Relaxed structures from a DFT study of Sc on Y's site in Y3Al5O12 (Ia-3d)

They can include metastable forms and reference structures, such as a clean host or a free molecule. Learned potentials proposed many of the starting structures, and made any amorphous part.

A periodic cell (Al20O48ScY11), relaxed in r2SCAN:
80
Lattice="6.0052 6.0052 -6.0052 6.0052 6.0052 6.0052 6.0052 -6.0052 -6.0052" pbc="T T T"
O 11.731 0.582 -10.193
Al 10.55 -0.001 -9.011
Al 14.994 2.988 -9.002
O 13.222 2.374 -8.631
O 9.399 1.208 -8.411
Al 12.012 2.995 -7.507
O 8.409 3.369 -7.223
O 7.79 -0.371 -6.614
O 6.615 -4.22 -6.378
O 11.407 1.786 -6.373
O 12.611 4.216 -6.375
Al 9.008 -1.504 -6.009
Y 9.013 1.499 -6.011
Al 9.01 4.499 -6
Y 15.017 4.506 -6.005
Al 6.027 5.995 -5.993
O 6.607 1.788 -5.641
O 10.233 -0.373 -5.423
O 7.801 5.624 -5.377
O 13.795 6.374 -5.401
O 8.403 -2.633 -4.79
O 14.414 2.633 -4.795
O 9.616 3.365 -4.792
Y 6.016 -3.014 -4.499
Al 6.008 3.011 -4.51
Y 12.008 3.004 -4.506
O 6.376 -0.606 -4.223
O 12.385 0.603 -4.223
O 11.622 5.406 -4.214
O 8.637 1.217 -3.61
O 15.405 4.796 -3.606
O 9.289 7.187 -3.586
O 4.797 2.399 -3.377
O 7.215 3.637 -3.384
O 13.231 8.401 -3.375
Al 3.011 -3.005 -3.006
Y 4.507 0 -3.004
Al 7.505 0 -3.005
Y 10.51 -0.001 -3.006
Al 3.011 3.003 -3.007
Al 8.99 3.016 -3.013
Sc 7.507 6.002 -3.002
Al 10.471 6.005 -3.006
Y 13.514 6.005 -3.005
O 4.796 -2.399 -2.635
O 10.788 2.416 -2.633
O 13.231 3.608 -2.637
O 8.638 -1.216 -2.401
O 2.635 1.216 -2.401
O 9.292 4.82 -2.423
O 6.376 0.606 -1.788
O 5.723 5.421 -1.821
O 11.621 6.603 -1.796
Y 6.015 3.01 -1.51
Al 12.014 3.002 -1.503
Y 12.008 9.004 -1.506
O 8.402 2.631 -1.22
O 3.617 3.376 -1.219
O 9.616 8.644 -1.219
O 4.214 -0.371 -0.606
O 10.235 0.372 -0.586
O 7.8 6.382 -0.641
O 11.399 4.217 -0.378
Al 6 -0.001 -0.001
Y 2.994 1.494 0.007
Al 9.007 1.502 -0.002
Y 9 4.508 -0.013
Al 6.025 6.014 -0.018
Al 12.005 6.005 -0.004
Al 9.008 7.508 -0.013
O 5.394 1.786 0.373
O 6.615 4.219 0.367
O 11.406 10.223 0.36
O 10.218 6.373 0.601
O 9.622 2.626 1.213
Al 6.009 3.002 1.497
O 8.64 4.787 2.394
O 4.783 3.586 2.627
Al 7.51 6.004 2.999
O 6.378 5.401 4.215

A periodic cell (Al20O48ScY11, charge +2), relaxed in r2SCAN with forces of up to 0.14 eV/Å left:
80
Lattice="6.0052 6.0052 -6.0052 6.0052 6.0052 6.0052 6.0052 -6.0052 -6.0052" pbc="T T T"
O 11.738 0.582 -10.207
Al 9.036 -2.971 -9.019
Al 10.56 -0.017 -9.014
Al 9.016 2.991 -9.017
O 13.217 2.355 -8.616
O 9.416 1.203 -8.42
Al 11.992 2.985 -7.499
O 8.434 3.345 -7.207
O 7.787 -0.361 -6.616
O 11.421 1.752 -6.384
O 12.571 4.212 -6.368
O 6.679 -4.301 -6.336
Y 14.951 4.516 -6.05
Al 8.994 -1.484 -5.99
Y 9.022 1.467 -6.028
Al 9.118 4.368 -5.967
Al 11.984 5.997 -5.975
O 6.581 1.805 -5.666
O 10.232 -0.375 -5.399
O 13.757 6.395 -5.414
O 7.731 5.081 -4.964
O 8.385 -2.624 -4.789
O 14.454 2.641 -4.799
O 9.74 3.277 -4.761
Al 5.897 3.045 -4.642
Y 6.007 -3.007 -4.487
Y 12.073 2.96 -4.496
O 6.377 -0.586 -4.224
O 12.401 0.589 -4.21
O 11.619 5.398 -4.212
O 7.279 4.059 -3.937
O 8.603 1.278 -3.572
O 15.406 4.798 -3.612
O 9.271 7.185 -3.636
O 13.232 8.399 -3.366
O 4.899 2.481 -3.344
Al 8.991 -2.997 -3.01
Y 4.506 -0.024 -3.028
Al 7.484 0.027 -2.99
Y 10.51 -0.01 -3.014
Al 9.179 2.993 -2.986
Al 10.46 6.001 -3.022
Y 13.513 6.005 -3.005
Sc 7.506 6.187 -2.824
O 4.794 -2.389 -2.635
O 10.862 2.373 -2.584
O 13.267 3.596 -2.616
O 8.618 -1.204 -2.416
O 2.684 1.244 -2.413
O 9.28 4.809 -2.424
O 6.326 0.593 -1.76
O 5.743 5.373 -1.825
O 11.603 6.595 -1.801
Al 12.087 2.971 -1.468
Y 11.998 8.987 -1.541
Y 5.98 2.979 -1.428
O 8.335 2.675 -1.301
O 9.597 8.631 -1.253
O 3.629 3.387 -1.191
O 7.802 6.397 -0.651
O 10.158 0.423 -0.632
O 4.111 -0.338 -0.525
O 11.43 4.184 -0.365
Al 11.842 0.018 -0.011
Al 8.933 1.538 -0.034
Y 3.028 1.577 -0.025
Y 9.007 4.52 -0.006
Al 6.022 6 0.003
Al 12.004 5.999 -0.013
Al 9.026 7.516 -0.02
O 11.278 10.253 0.27
O 5.379 1.813 0.384
O 6.628 4.221 0.377
O 10.22 6.374 0.611
O 9.59 2.64 1.18
Al 6.02 3.021 1.517
O 8.638 4.787 2.414
O 4.781 3.611 2.625
Al 7.53 6.02 3.026
O 6.411 5.438 4.276

A periodic cell (Al20O48ScY11, charge -2), relaxed in r2SCAN:
80
Lattice="6.0052 6.0052 -6.0052 6.0052 6.0052 6.0052 6.0052 -6.0052 -6.0052" pbc="T T T"
O 11.684 0.589 -10.218
Al 10.547 0.004 -9.014
O 13.241 2.394 -8.616
O 9.406 1.22 -8.421
Al 12.022 3.002 -7.508
O 8.425 3.383 -7.232
O 7.796 -0.374 -6.612
O 6.617 -4.224 -6.397
O 11.414 1.791 -6.384
O 12.612 4.227 -6.383
Al 9.018 -1.498 -6.011
Y 9.023 1.505 -6.011
Al 9.016 4.506 -6.007
Y 15.026 4.509 -6.011
Al 6.03 6 -5.992
O 6.608 1.787 -5.638
O 10.245 -0.377 -5.425
O 7.795 5.614 -5.402
O 13.801 6.385 -5.409
O 8.413 -2.609 -4.784
O 14.43 2.63 -4.79
O 9.621 3.385 -4.791
Y 6.033 -3.031 -4.499
Al 6.016 3.01 -4.513
Y 12.013 3.007 -4.507
O 6.394 -0.588 -4.23
O 12.402 0.604 -4.228
O 11.626 5.421 -4.222
O 8.638 1.223 -3.612
O 15.41 4.793 -3.6
O 9.343 7.212 -3.596
O 4.799 2.409 -3.387
O 7.234 3.616 -3.405
O 13.238 8.412 -3.385
Al 3.019 -3 -3.012
Y 4.517 0.003 -3.009
Al 7.515 0.004 -3.008
Y 10.518 0.003 -3.008
Al 3.018 3.007 -3.004
Al 9 3.024 -3.017
Sc 7.514 6.011 -3.008
Al 10.481 6.009 -3.008
Y 13.521 6.01 -3.007
Al 9 8.995 -2.997
O 4.801 -2.4 -2.63
O 10.79 2.421 -2.626
O 13.239 3.606 -2.629
O 8.636 -1.217 -2.403
O 2.638 1.224 -2.412
O 9.343 4.806 -2.421
O 6.393 0.598 -1.786
O 5.681 5.426 -1.806
O 11.624 6.595 -1.792
Y 6.036 3.039 -1.517
Al 12.018 3.007 -1.504
Y 12.013 9.011 -1.509
O 8.414 2.617 -1.231
O 3.608 3.385 -1.222
O 9.622 8.633 -1.223
O 4.227 -0.372 -0.605
O 10.245 0.384 -0.594
O 7.794 6.402 -0.615
O 11.42 4.224 -0.383
Al 6.008 0.008 -0.005
Y 2.991 1.497 0.03
Al 9.017 1.505 -0.005
Y 8.996 4.514 -0.037
Al 6.028 6.018 -0.023
Al 12.012 6.005 -0.006
Al 9.015 7.511 -0.01
O 5.413 1.789 0.374
O 6.617 4.231 0.381
O 11.411 10.228 0.369
O 10.232 6.385 0.594
O 9.613 2.625 1.213
Al 6.013 3.006 1.494
O 8.642 4.788 2.402
O 4.786 3.595 2.614
Al 7.52 6.01 2.997
O 6.399 5.407 4.218

A periodic cell (Al20O48ScY11, charge -1, atomic moments summing to 0.8 μB), relaxed in r2SCAN with forces of up to 0.20 eV/Å left:
80
Lattice="6.0052 6.0052 -6.0052 6.0052 6.0052 6.0052 6.0052 -6.0052 -6.0052" pbc="T T T"
O 11.659 0.586 -10.221
Al 10.533 -0.001 -9.011
O 13.233 2.41 -8.609
O 9.382 1.212 -8.416
Al 12.011 3.002 -7.502
O 8.41 3.361 -7.227
O 7.795 -0.37 -6.613
O 6.61 -4.23 -6.393
O 11.396 1.797 -6.366
O 12.611 4.221 -6.367
Al 9.012 -1.503 -6.007
Y 9.011 1.496 -6.014
Al 9.011 4.496 -6.009
Y 15.018 4.504 -6.003
Al 6.02 5.991 -5.989
O 6.606 1.783 -5.649
O 10.228 -0.368 -5.41
O 7.788 5.603 -5.416
O 13.801 6.373 -5.403
O 8.408 -2.619 -4.782
O 14.415 2.642 -4.789
O 9.626 3.36 -4.804
Y 6.031 -3.057 -4.489
Al 6.005 3.002 -4.514
Y 12.01 3.007 -4.502
O 6.38 -0.599 -4.22
O 12.377 0.611 -4.216
O 11.639 5.41 -4.219
O 8.647 1.21 -3.617
O 15.386 4.792 -3.601
O 9.361 7.215 -3.594
O 4.791 2.4 -3.38
O 7.229 3.594 -3.409
O 13.225 8.402 -3.375
Y 4.502 0 -3.007
Al 7.511 0 -3.006
Y 10.512 -0.001 -3.006
Al 3.01 2.999 -2.995
Al 8.998 3.021 -3.019
Sc 7.509 6.001 -3.002
Al 10.487 6.005 -3.006
Y 13.512 6.004 -3.004
Al 8.996 8.988 -2.993
O 4.792 -2.402 -2.631
O 10.794 2.404 -2.638
O 13.225 3.607 -2.635
O 8.646 -1.211 -2.395
O 2.631 1.214 -2.405
O 9.364 4.792 -2.417
O 6.38 0.598 -1.791
O 5.652 5.418 -1.793
O 11.638 6.6 -1.793
Al 12.009 3.001 -1.501
Y 6.033 3.058 -1.526
Y 12.009 9.002 -1.508
O 8.408 2.616 -1.23
O 3.599 3.367 -1.211
O 9.625 8.648 -1.209
O 4.221 -0.375 -0.607
O 10.228 0.366 -0.599
O 7.788 6.407 -0.596
O 11.415 4.211 -0.368
Y 8.985 4.526 -0.058
Al 6.001 0.009 -0.006
Al 9.012 1.502 -0.003
Al 6.02 6.017 -0.021
Al 12.006 5.995 -0.001
Al 9.011 7.513 -0.003
Y 2.979 1.478 0.051
O 5.41 1.794 0.362
O 6.609 4.228 0.382
O 11.396 10.212 0.355
O 10.225 6.38 0.6
O 9.605 2.636 1.206
Al 6.004 3.003 1.496
O 8.636 4.789 2.399
O 4.788 3.599 2.632
Al 9.015 3.005 2.99
Al 7.506 6.005 3
O 6.371 5.394 4.21

A periodic cell (Al20O48ScY11, charge -1, atomic moments summing to 0.7 μB), relaxed in r2SCAN with forces of up to 0.13 eV/Å left:
80
Lattice="6.0052 6.0052 -6.0052 6.0052 6.0052 6.0052 6.0052 -6.0052 -6.0052" pbc="T T T"
O 11.623 0.572 -10.235
Al 10.525 -0.026 -9.004
O 13.232 2.386 -8.592
O 9.377 1.19 -8.408
Al 12.004 2.988 -7.495
O 8.401 3.338 -7.227
O 7.793 -0.39 -6.612
O 6.597 -4.256 -6.404
O 11.392 1.775 -6.368
O 12.602 4.204 -6.359
Al 9.008 -1.523 -6.005
Al 6 -0.032 -5.998
Y 9.008 1.478 -6.008
Al 9.001 4.472 -6.009
Y 15.008 4.489 -6.001
Al 6.001 5.971 -5.999
Al 11.994 5.999 -6.004
O 6.602 1.764 -5.65
O 10.226 -0.388 -5.413
O 7.772 5.569 -5.406
O 13.792 6.354 -5.397
O 8.403 -2.624 -4.771
O 14.404 2.625 -4.786
O 9.613 3.343 -4.797
Y 6.038 -3.089 -4.49
Al 5.997 2.978 -4.512
Y 11.998 2.983 -4.502
O 6.373 -0.617 -4.215
O 12.364 0.591 -4.211
O 11.628 5.387 -4.21
O 8.639 1.187 -3.613
O 15.379 4.767 -3.594
O 9.378 7.208 -3.589
O 4.779 2.38 -3.376
O 7.209 3.558 -3.393
O 13.216 8.378 -3.37
Sc 7.5 6.069 -3.087
Y 4.499 -0.025 -2.997
Al 7.502 -0.02 -3
Y 10.504 -0.02 -3.007
Al 2.995 2.975 -2.99
Al 8.976 3.006 -3.013
Al 10.478 5.978 -2.993
Y 13.51 5.985 -3.003
Al 8.997 8.979 -2.987
Al 15.015 8.987 -3.016
O 4.787 -2.425 -2.629
O 10.779 2.391 -2.636
O 13.212 3.588 -2.635
O 8.637 -1.23 -2.385
O 2.623 1.19 -2.408
O 9.337 4.779 -2.411
O 6.369 0.576 -1.786
O 5.664 5.399 -1.801
O 11.633 6.575 -1.786
Y 6.005 3.022 -1.515
Al 11.997 2.982 -1.501
Y 12 8.985 -1.508
O 8.391 2.608 -1.22
O 3.593 3.348 -1.209
O 9.62 8.626 -1.203
O 4.206 -0.393 -0.596
O 10.214 0.349 -0.605
O 7.79 6.375 -0.573
O 11.408 4.192 -0.367
Al 8.999 1.485 -0.001
Y 8.993 4.497 -0.037
Al 6.022 5.996 -0.027
Al 9.003 7.493 0.006
Y 2.956 1.468 0.066
O 5.403 1.774 0.368
O 6.607 4.204 0.374
O 11.386 10.192 0.36
O 10.222 6.359 0.603
O 9.594 2.615 1.209
Al 6 2.984 1.498
O 8.631 4.77 2.405
O 4.784 3.586 2.633
Al 7.496 5.984 3.001
O 6.364 5.368 4.214

A periodic cell (Al40O96ScY23), relaxed in r2SCAN:
160
Lattice="0 0 -12.0104 0 12.0104 0 12.0104 0 0" pbc="T T T"
Y 2.989 1.492 -11.995
Al 9.003 1.497 -12.004
Al 3.002 4.498 -12.003
Y 9.013 4.499 -12.007
Al 0.001 6.001 -12.009
Al 6.006 6.003 -12.009
Al 3.001 10.505 -12.002
Al 0.019 11.999 -11.995
Al 5.995 12.007 -12.008
O 11.403 10.22 -11.651
O 5.391 1.781 -11.629
O 6.61 4.213 -11.638
O 0.606 7.793 -11.641
O 7.785 0.364 -11.401
O 4.218 5.634 -11.401
O 10.224 6.371 -11.406
O 1.793 11.629 -11.374
O 9.622 2.621 -10.789
O 2.392 3.368 -10.788
O 8.409 8.641 -10.797
O 3.611 9.367 -10.798
Y 0.013 2.987 -10.499
Al 6.01 2.996 -10.505
Al 0.002 9.017 -10.513
Y 6.003 9.008 -10.508
O 11.731 0.582 -10.19
O 0.368 5.398 -10.221
O 6.371 6.612 -10.22
O 5.614 11.407 -10.216
O 3.282 1.182 -9.591
O 8.642 4.788 -9.612
O 2.627 7.224 -9.611
O 9.4 10.803 -9.611
O 7.228 2.393 -9.372
O 4.782 3.581 -9.378
O 10.803 8.402 -9.379
O 1.21 9.647 -9.389
Al 4.462 0 -9.008
Y 7.507 -0.001 -9.009
Al 10.551 0 -9.008
Al 2.983 2.987 -8.997
Al 9.018 2.999 -9.004
Al 1.498 6.005 -9.008
Y 4.499 6.006 -9.007
Al 7.508 6.005 -9.008
Y 10.51 6.006 -9.007
Al 2.984 9.024 -9.018
Al 9.018 9.011 -9.012
Sc 1.502 12.009 -9.006
O 1.21 2.366 -8.626
O 10.802 3.609 -8.636
O 4.782 8.429 -8.638
O 7.228 9.617 -8.644
O 9.399 1.208 -8.405
O 2.628 4.787 -8.404
O 8.641 7.222 -8.404
O 3.284 10.828 -8.425
O 5.614 0.602 -7.8
O 6.37 5.399 -7.797
O 0.368 6.614 -7.794
O 11.729 11.427 -7.825
Al 0.002 2.993 -7.503
Y 6.003 3.001 -7.508
Y 0.013 9.023 -7.515
Al 6.01 9.014 -7.511
O 3.611 2.643 -7.218
O 8.408 3.368 -7.219
O 2.392 8.642 -7.228
O 9.622 9.389 -7.227
O 1.793 0.38 -6.645
O 10.224 5.639 -6.609
O 4.218 6.377 -6.615
O 7.785 11.646 -6.615
O 11.402 1.789 -6.365
O 0.605 4.217 -6.374
O 6.61 7.797 -6.378
O 5.391 10.229 -6.386
Al 0.019 0.011 -6.021
Al 5.995 0.003 -6.008
Al 3 1.505 -6.015
Y 9.01 1.499 -6.007
Y 3.002 4.507 -6.001
Al 9.01 4.505 -6.005
Al 0.001 6.009 -6.007
Al 6.005 6.007 -6.007
Al 3.002 7.512 -6.012
Y 9.013 7.511 -6.009
Y 2.99 10.518 -6.02
Al 9.004 10.513 -6.012
O 6.604 1.789 -5.64
O 5.402 4.219 -5.635
O 11.407 7.799 -5.641
O 0.612 10.23 -5.64
O 4.21 0.371 -5.399
O 7.794 5.639 -5.404
O 1.789 6.378 -5.403
O 10.231 11.64 -5.426
O 2.397 2.633 -4.791
O 9.611 3.372 -4.789
O 3.606 8.643 -4.797
O 8.403 9.381 -4.794
Y 0.001 3.006 -4.501
Al 6.003 3.002 -4.502
Al 0.001 9.015 -4.509
Y 6 9.011 -4.509
O 0.376 0.604 -4.221
O 11.644 5.403 -4.218
O 5.636 6.61 -4.218
O 6.371 11.407 -4.22
O 8.643 1.211 -3.609
O 3.37 4.789 -3.605
O 9.378 7.221 -3.609
O 2.635 10.796 -3.61
O 4.789 2.398 -3.369
O 7.219 3.604 -3.368
O 1.214 8.404 -3.375
O 10.796 9.618 -3.374
Al 1.505 -0.001 -3.003
Y 4.503 0 -3.002
Al 7.505 0 -3.003
Y 10.514 0 -3.002
Al 3.001 3 -2.998
Al 9.008 3.001 -3
Y 1.502 6.004 -3.003
Al 4.503 6.004 -3.003
Y 7.507 6.004 -3.003
Al 10.51 6.005 -3.003
Al 3.002 9.009 -3.007
Al 9.008 9.009 -3.005
O 10.796 2.393 -2.631
O 1.214 3.605 -2.631
O 7.219 8.406 -2.638
O 4.79 9.612 -2.636
O 2.634 1.213 -2.395
O 9.378 4.789 -2.397
O 3.37 7.22 -2.401
O 8.642 10.799 -2.396
O 6.372 0.604 -1.786
O 5.636 5.399 -1.787
O 11.644 6.607 -1.787
O 0.375 11.406 -1.785
Al 0.001 2.995 -1.496
Y 6 2.999 -1.496
Y 0.001 9.003 -1.504
Al 6.004 9.007 -1.503
O 8.404 2.629 -1.211
O 3.606 3.366 -1.209
O 9.612 8.638 -1.217
O 2.398 9.376 -1.215
O 10.231 0.37 -0.578
O 1.79 5.632 -0.603
O 7.794 6.37 -0.602
O 4.211 11.639 -0.606
O 0.611 1.78 -0.365
O 11.407 4.21 -0.364
O 5.401 7.79 -0.37
O 6.605 10.221 -0.366
Y 3.002 7.503 -0.004
Al 9.01 7.504 -0.001
Y 9.01 10.51 0.001

A periodic cell (Al40O96ScY23, charge +2), relaxed in r2SCAN:
160
Lattice="0 0 -12.0104 0 12.0104 0 12.0104 0 0" pbc="T T T"
Al 8.947 1.514 -11.993
Al 2.997 4.512 -11.993
Al 3.103 10.37 -11.976
Al 5.974 12.007 -11.983
O 0.588 7.809 -11.666
O 11.279 10.244 -11.737
O 5.373 1.785 -11.631
O 6.609 4.212 -11.636
O 7.753 0.362 -11.395
O 4.217 5.631 -11.382
O 10.235 6.372 -11.401
O 1.724 11.083 -10.965
O 9.618 2.616 -10.789
O 2.38 3.375 -10.789
O 8.452 8.641 -10.805
O 3.731 9.284 -10.774
Al 11.909 9.045 -10.649
Y 0.003 2.999 -10.49
Al 6.01 2.997 -10.505
Y 6.071 8.962 -10.515
O 11.743 0.576 -10.199
O 0.382 5.415 -10.222
O 6.389 6.61 -10.227
O 5.604 11.396 -10.213
O 1.273 10.066 -9.94
O 3.259 1.181 -9.626
O 8.651 4.784 -9.611
O 2.604 7.292 -9.588
O 9.408 10.805 -9.622
O 7.228 2.389 -9.375
O 4.78 3.585 -9.38
O 10.91 8.481 -9.355
Al 4.453 0.001 -9.023
Y 7.506 0.003 -9.005
Al 2.995 3.016 -9.003
Al 9.015 2.994 -9.002
Al 1.499 6.035 -9.002
Y 4.52 5.989 -9.003
Al 7.53 6.012 -9.012
Y 10.522 5.976 -9.001
Al 3.179 9 -8.995
Al 9.038 9.036 -9.011
Al 10.559 11.996 -9.007
Sc 1.5 0.194 -8.814
O 1.209 2.358 -8.606
O 10.809 3.61 -8.636
O 4.857 8.4 -8.611
O 7.259 9.623 -8.646
O 9.416 1.202 -8.405
O 2.628 4.805 -8.421
O 8.684 7.237 -8.434
O 3.268 10.819 -8.432
O 5.596 0.603 -7.807
O 6.383 5.411 -7.802
O 0.362 6.629 -7.784
O 11.753 11.392 -7.827
Y 6.008 3.004 -7.507
Al 12.002 3.004 -7.483
Al 6.066 9.026 -7.494
Y 11.982 8.981 -7.434
O 2.357 8.679 -7.304
O 3.597 2.646 -7.232
O 8.413 3.363 -7.218
O 9.639 9.387 -7.222
O 1.793 0.402 -6.651
O 10.225 5.637 -6.604
O 4.213 6.397 -6.636
O 7.785 11.643 -6.619
O 11.415 1.776 -6.363
O 0.61 4.219 -6.369
O 6.639 7.796 -6.372
O 5.394 10.23 -6.392
Al 2.983 7.526 -6.054
Al 0.006 0.004 -5.992
Al 5.997 0.006 -6.014
Al 3.01 1.525 -6.004
Y 9.004 1.501 -6.003
Y 3.006 4.521 -6.004
Al 9.012 4.498 -5.998
Al 6.006 6.01 -6.01
Al 12.009 5.998 -6.003
Y 8.996 7.501 -5.999
Y 2.999 10.528 -6.009
Al 9.002 10.513 -6.011
O 6.599 1.79 -5.645
O 5.391 4.225 -5.644
O 11.404 7.814 -5.633
O 0.621 10.23 -5.633
O 4.202 0.372 -5.399
O 7.792 5.629 -5.404
O 1.781 6.395 -5.423
O 10.232 11.638 -5.423
O 2.392 2.638 -4.789
O 9.621 3.364 -4.782
O 3.58 8.656 -4.832
O 8.402 9.382 -4.796
Al 6 3.01 -4.51
Y 12.006 3.004 -4.487
Al 0.004 9.026 -4.496
Y 6.001 9.007 -4.51
O 0.374 0.587 -4.203
O 11.65 5.401 -4.221
O 5.63 6.614 -4.228
O 6.361 11.407 -4.224
O 8.629 1.206 -3.597
O 3.362 4.787 -3.607
O 9.382 7.216 -3.62
O 2.62 10.796 -3.594
O 4.787 2.404 -3.371
O 7.22 3.604 -3.378
O 1.213 8.406 -3.372
O 10.795 9.636 -3.377
Al 1.502 0.006 -2.974
Y 4.49 0.007 -3.031
Y 10.492 0.005 -3.018
Al 3.003 3.005 -3.01
Al 9.006 2.998 -2.998
Y 1.501 6 -3.008
Al 4.504 6.001 -3.013
Y 7.506 5.998 -3.01
Al 10.508 5.995 -3.007
Al 3.002 9.004 -3.017
Al 8.997 9.001 -3.014
Al 7.483 12.007 -2.996
O 10.799 2.372 -2.611
O 1.22 3.585 -2.613
O 7.213 8.401 -2.646
O 4.777 9.617 -2.636
O 2.639 1.224 -2.379
O 9.382 4.78 -2.394
O 3.37 7.218 -2.413
O 8.623 10.792 -2.398
O 6.328 0.574 -1.771
O 5.63 5.388 -1.792
O 11.643 6.595 -1.789
O 0.397 11.43 -1.717
Al 0.018 2.954 -1.482
Y 6.016 3.009 -1.507
Al 5.993 8.988 -1.516
Y 11.995 8.984 -1.545
O 8.373 2.636 -1.212
O 3.608 3.375 -1.194
O 9.604 8.622 -1.241
O 2.415 9.352 -1.201
O 10.156 0.398 -0.608
O 1.788 5.636 -0.602
O 7.799 6.362 -0.607
O 4.103 11.663 -0.528
O 11.432 4.177 -0.352
O 5.407 7.768 -0.386
O 6.56 10.214 -0.367
O 0.645 1.704 -0.329
Al 11.835 0.013 -0.008
Y 3.03 1.573 -0.026
Y 9.011 4.498 -0.001
Al 0 5.992 -0.004
Al 6.015 5.994 -0.006
Y 3.017 7.464 -0.024
Al 9.019 7.492 -0.02
Y 8.941 10.503 -0.047

A periodic cell (Al40O96ScY23, charge -1, atomic moments summing to 0.7 μB), relaxed in r2SCAN with forces of up to 0.12 eV/Å left:
160
Lattice="0 0 -12.0104 0 12.0104 0 12.0104 0 0" pbc="T T T"
Y 2.97 1.477 -11.952
Al 9.007 1.495 -12.007
Al 3.006 4.495 -12.006
Y 9.022 4.493 -12.001
Al 0.004 5.992 -12.005
Al 0.012 11.994 -11.991
Al 5.996 12.008 -12.007
O 0.604 7.785 -11.654
O 11.387 10.21 -11.653
O 5.405 1.782 -11.629
O 6.61 4.214 -11.637
O 7.79 0.362 -11.406
O 4.223 5.631 -11.408
O 10.224 6.371 -11.407
O 1.781 11.604 -11.415
O 9.608 2.621 -10.79
O 2.398 3.381 -10.781
O 8.406 8.636 -10.798
O 3.626 9.366 -10.808
Y 0.033 2.944 -10.485
Al 6.006 2.999 -10.502
Al 0.001 9.005 -10.522
Y 6 9.008 -10.511
O 11.661 0.588 -10.218
O 0.377 5.404 -10.222
O 6.379 6.608 -10.223
O 5.63 11.405 -10.219
O 3.352 1.211 -9.596
O 8.644 4.789 -9.612
O 2.638 7.218 -9.621
O 9.383 10.799 -9.614
O 7.224 2.397 -9.371
O 4.79 3.603 -9.374
O 10.797 8.406 -9.385
O 1.221 9.605 -9.414
Sc 1.502 0 -9.008
Al 4.479 0 -9.008
Y 7.506 0 -9.009
Al 10.534 0 -9.008
Al 2.99 2.983 -8.992
Al 9.017 2.999 -9.005
Al 1.507 6.005 -9.008
Y 4.499 6.006 -9.007
Al 7.514 6.005 -9.008
Y 10.529 6.005 -9.008
Al 2.991 9.027 -9.024
Al 9.017 9.011 -9.011
O 1.222 2.406 -8.602
O 10.797 3.604 -8.631
O 4.79 8.408 -8.642
O 7.223 9.613 -8.646
O 9.383 1.211 -8.403
O 2.639 4.793 -8.395
O 8.644 7.221 -8.404
O 3.352 10.8 -8.42
O 5.63 0.605 -7.797
O 6.379 5.404 -7.793
O 0.376 6.608 -7.794
O 11.661 11.421 -7.797
Al 0.001 3.006 -7.494
Y 6 3.002 -7.505
Al 6.006 9.012 -7.514
Y 0.033 9.067 -7.531
O 3.626 2.645 -7.208
O 8.405 3.374 -7.218
O 2.398 8.629 -7.235
O 9.608 9.39 -7.227
O 1.782 0.406 -6.603
O 10.224 5.64 -6.608
O 4.223 6.38 -6.608
O 7.79 11.648 -6.611
O 11.388 1.8 -6.363
O 0.604 4.225 -6.362
O 6.61 7.797 -6.38
O 5.405 10.229 -6.387
Y 2.97 10.533 -6.064
Al 0.012 0.016 -6.025
Al 5.996 0.003 -6.009
Al 3.002 1.514 -6.003
Y 9.013 1.503 -6.006
Y 3.003 4.509 -6.006
Al 9.01 4.508 -6.004
Al 0.004 6.019 -6.011
Al 6.009 6.011 -6.006
Al 3.006 7.516 -6.01
Y 9.022 7.519 -6.015
Al 9.008 10.516 -6.009
O 6.608 1.79 -5.633
O 5.408 4.224 -5.631
O 11.407 7.804 -5.65
O 0.606 10.238 -5.627
O 4.216 0.377 -5.403
O 7.796 5.642 -5.402
O 1.792 6.383 -5.4
O 10.224 11.645 -5.405
O 2.399 2.646 -4.782
O 9.605 3.377 -4.784
O 3.606 8.652 -4.801
O 8.403 9.382 -4.794
Y 0 3.002 -4.499
Al 6.003 3.004 -4.5
Y 5.992 9.017 -4.516
Al 12.008 9.012 -4.514
O 0.364 0.614 -4.215
O 11.641 5.408 -4.22
O 5.637 6.61 -4.217
O 6.369 11.407 -4.219
O 8.634 1.215 -3.604
O 3.373 4.788 -3.6
O 9.377 7.22 -3.608
O 2.626 10.796 -3.604
O 4.79 2.4 -3.368
O 7.218 3.607 -3.366
O 1.211 8.402 -3.38
O 10.791 9.611 -3.377
Al 1.496 0 -3.003
Y 4.485 0.001 -3.002
Al 7.499 0 -3.003
Y 10.515 0 -3.002
Al 2.999 2.997 -2.989
Al 9.005 3.002 -2.998
Y 1.502 6.005 -3.004
Al 4.504 6.005 -3.003
Y 7.507 6.005 -3.004
Al 10.51 6.005 -3.003
Al 2.999 9.014 -3.016
Al 9.005 9.009 -3.008
O 10.79 2.4 -2.628
O 1.211 3.608 -2.626
O 7.218 8.404 -2.64
O 4.79 9.611 -2.637
O 2.626 1.214 -2.401
O 9.377 4.791 -2.398
O 3.372 7.223 -2.406
O 8.634 10.796 -2.401
O 6.369 0.605 -1.786
O 5.637 5.4 -1.789
O 11.641 6.602 -1.786
O 0.364 11.397 -1.791
Y 5.991 2.993 -1.489
Al 12.008 2.998 -1.492
Y 0 9.008 -1.506
Al 6.004 9.007 -1.506
O 8.403 2.629 -1.211
O 3.606 3.359 -1.204
O 9.605 8.633 -1.222
O 2.399 9.364 -1.223
O 10.224 0.366 -0.6
O 1.793 5.628 -0.606
O 7.796 6.368 -0.605
O 4.217 11.633 -0.602
O 0.605 1.773 -0.379
O 11.407 4.207 -0.356
O 5.408 7.787 -0.375
O 6.608 10.221 -0.372
Al 6.009 6 0
Y 3.003 7.502 0
Al 9.01 7.502 -0.002
Al 3.002 10.496 -0.003
Y 9.013 10.507 0
